DFT results

AK13 predicts that AuGaS2 (space group R-3m) has a computed smallest direct gap of 2.157 eV. GGA-PBEsol gives BiBaAsO₆ (space group P312, no. 149) a formation energy of -1.6 eV per atom. rMS-RPBEl gives LuY₂Mg₃ (space group P4/mmm, no. 123) a density of states within about 0.2 eV of the Fermi level of 1.138 states/eV per atom. LDA+SOC predicts that B2 LuZn (space group Pm-3m) has a formation energy of -0.3 eV per atom. GGA-PBEsol gives V5Si (space group Cmmm) (at 3 GPa) a density of states within about 0.2 eV of the Fermi level of 0.951 states/eV per atom. PET-OMAD-S (machine-learned potential) predicts that HgCN2 (space group R-3m) has a lowest optical phonon at the zone centre (negative if imaginary) of 81.44 cm⁻¹. HSE gives CdHgZn2Se4 (space group P3m1) (+4.5% shear strain between [11-20] and [1-100]) a mean distance to the nearest neighbour of 2.535 Å, a shortest distance from Cd to its first shell of neighbours of 2.616 Å and a longest distance from Cd to its first shell of neighbours of 2.646 Å. revTPSS gives LaZrSbO6 (space group P312) a computed smallest direct gap of 3.534 eV. Measurements on unstrained Se (P3221) find a smallest direct gap of 1.95 eV (at an unstated temperature). LDA predicts that trigonal Se (+1.6% isotropic strain within the (112̄0) plane) has a computed smallest direct gap of 0.701 eV. HLE16 gives Ca₄B₂O₆BrCl (space group P3m1, no. 156) a mean electron effective mass of 1.82 electron masses. PET-OMat-S (machine-learned potential) gives Mg₄TeSe₃ (space group Pm3̄m, no. 221) (-1% isotropic strain within the (111) plane) (remark: without LO-TO splitting) a highest zone-center phonon frequency of 271 cm⁻¹. In experiments on ZrSrO3 (orthorhombic perovskite, Pnma), the formation enthalpy is -1768 kJ/mol (powder, 298.15 K, emf third-law analysis combined with binary oxide data). HSE gives ZrSrO₃ (space group R3̄, no. 148) a formation energy of -3.4 eV per atom.